Calculated properties

Formula	Symmetry	System	Functional	Remark	net spin moment [Bohr magnetons per atom]	observed
Hf₃P₄V	P3m1	-	GGA-PBEsol	-	0.02	-
Cr₃FeW₂	Amm2	-	DFT-LDA	-	0.31	-
D019 Fe3Sn	P63/mmc	-	OFR2	-	1.74	saturation moment per atom 1.7 μB (single crystal, 2 K, SQUID magnetometry)
CoInK₂O₄	Cm	-	HLE17	-	0.00	-
Mn₃NSn antiperovskite	-	-	GGA-PBEsol	-	0.48	saturation moment per atom 0.396 μB (perovskite, ferromagnetic, per Mn atom)
GaMn	P2₁3	-	GGA-PBEsol	-	1.01	-
C₂MgMnO₆	R-3	(10-10) biaxial strain, ε = -1%	SOGGA11	-	0.50	-
Fe3Al	Fm-3m	+2% biaxial strain in the (001) plane	DFT-LDA	doubtful: the run may have ended in a false, metastable or unconverged electronic or spin state	0.87	unstrained Fe3Al (Fm-3m): saturation moment per atom 1.3 μB
Al₂CoNi	Cm	lattice parameters set to PtNiAl₂ values	HSE	-	0.40	-
Ti2PdCu	P4/mmm	on the lattice of Sc2PdCu	AM05	-	0.00	-
Ni₂Si₂V	I4/mmm	lattice parameters set to TaNi₂Si₂ values	HSE	-	0.22	-
I₆Sn₂V	C2/m	-	LC-ωPBE	-	0.33	-
AlF₅Mn	Immm	(100) biaxial strain, ε = +0.8%	DD-r2SCANH	-	0.71	-
Al₃CCo₈	P422	-	PBEsol+SOC	-	0.69	-
AgCl₆MnSc	P312	lattice parameters set to KScMnCl₆ values	r2SCAN+rVV10	-	0.56	-
FeMn₂Ta₃	P4/mmm	-	r²SCAN	-	0.14	-
CaF₆Mn	R-3m	lattice parameters set to SrMnF₆ values	r²SCAN	-	0.38	-
L12 NiPt₃	-	-	r2SCAN+SOC	doubtful	0.42	-
CrGa₂N₃	C2/m	-	r²SCAN	-	0.00	-
Ir2CoGa	P4/mmm	-	r²SCAN	not the ground state	0.80	-
LaTi2Ga2	I4/mmm	on the lattice of LaSc2Ga2	rVV10	-	0.37	-
CoFeMoPb	F-43m	-	r2SCAN+rVV10	-	0.76	-
AgAuRuV	Pmmm	-	r²SCAN	doubtful	0.29	-
FeOSc₃	Pm-3m	ε_biax = -1.5% in the (111) plane, all other strains zero	AM05	-	0.24	-
CoPd₂Sc₃	P4/mmm	-	LDA+SOC	-	0.00	-
Bi₃Mn₆S₂Se	C2/m	-	HSE	-	2.33	-
Cl₅CoFSn	P1	at a pressure of 2 GPa	GGA-PBEsol	-	0.38	-
Ni4N	Pm-3m	-0.8% biaxial strain in the (001) plane	GGA-PBEsol	-	0.27	-
ordered TaMoSe₂.₅Te₁.₅	P3m1	-	r2SCAN+rVV10	-	0.13	-
TiFeB2	Amm2	-	SCAN	-	0.49	-
F₂LiMn₃S₄	P-3m1	+2% [11-20] uniaxial strain, lateral dimensions fixed	DFT-LDA	-	1.19	-
Al₂InMn	I4/mmm	-	DFT-LDA	-	0.46	-